{"compound": "rock-salt LaSb", "space_group": "Fm-3m", "method": "r2SCAN", "volume [Å³ per atom]": 35.3, "experimental value": "volume 34.17 Å³/atom (diffraction)"}
{"compound": "Y₂C electride", "space_group": "R3̄m, #166", "method": "PBE", "density of states within about 0.2 eV of the Fermi level [states/eV per atom]": 0.921, "mean Fermi velocity [10⁵ m/s]": 2.186}
{"compound": "Zr₂ScB₆", "space_group": "R3̄m, #166", "method": "PBEsol", "longitudinal speed of sound in a polycrystal [km/s]": 10.06, "transverse speed of sound in a polycrystal [km/s]": 6.581, "elastic Debye temperature [K]": 996.4}
{"compound": "BaMg₂Sb₂", "space_group": "P3̄m1, #164", "system": "+0.8% isotropic strain within the (0001) plane", "method": "PBE+D3", "calculated band gap [eV]": 0.86}
{"compound": "B₂AsSb", "space_group": "P4̄m2, #115", "system": "-0.75% isotropic strain within the (001) plane", "method": "LDA", "energy relative to the unstrained cell [meV/atom]": 1.585, "mean in-plane stress, positive in tension [GPa]": -2.055}
{"compound": "AuGa2", "space_group": "Fm-3m", "system": "+3% biaxial strain in the (001) plane", "method": "vdW-DF-C09", "density of states within about 0.2 eV of the Fermi level [states/eV per atom]": 0.327, "mean Fermi velocity [10⁵ m/s]": 11.21, "mean in-plane stress, positive in tension [GPa]": 1.683}
{"compound": "ZnO", "method": "PBEsol", "remark": "without LO-TO splitting", "highest zone-center phonon [cm⁻¹]": 532, "experimental value": "highest zone-centre phonon 552 cm⁻¹ (the silent B1 mode, at 10 K, by inelastic neutron scattering, on a single crystal)"}
{"compound": "BeMoO₄", "space_group": "I4̄, #82", "method": "SevenNet-0 (machine-learned potential)", "bulk modulus [GPa]": 73}
{"compound": "2H-ZnS", "system": "-0.5% uniaxial deformation along [0001]", "method": "PBEsol", "volume [Å³ per atom]": 19.1, "experimental value": "unstrained ZnS (P63mc): volume 19.81 Å³/atom (diffraction)"}
{"compound": "NaN3", "space_group": "R-3m", "system": "+2% uniaxial strain along [0001]", "method": "mBJ", "hole mass (harmonic mean over directions) [m_e]": 3.056}
{"compound": "AgCuTi₂", "space_group": "P3m1, #156", "method": "PBEsol", "density of states within about 0.2 eV of the Fermi level [states/eV per atom]": 0.869, "mean Fermi velocity [10⁵ m/s]": 2.038, "Drude plasma energy (mean over directions) [eV]": 2.431, "Drude plasma energy (in the basal plane) [eV]": 2.480, "Drude plasma energy (along c) [eV]": 2.329, "resistivity times mean free path, ρλ (mean over directions) [10⁻¹⁶ Ω m²]": 19.23}
{"compound": "ordered Sc₀.₅Al₀.₅N", "space_group": "R3m, #160", "system": "-1.6% uniaxial deformation along [11̄00]", "method": "PBEsol", "remark": "doubtful", "electron effective mass [electron masses]": 1.77}